Formula	Symmetry	Method	Average volume per atom [Å³ per atom]	lab value
PtRb2S2	Immm, No. 71	DFT (PBE)	27.2	volume 26.33 Å³/atom (diffraction)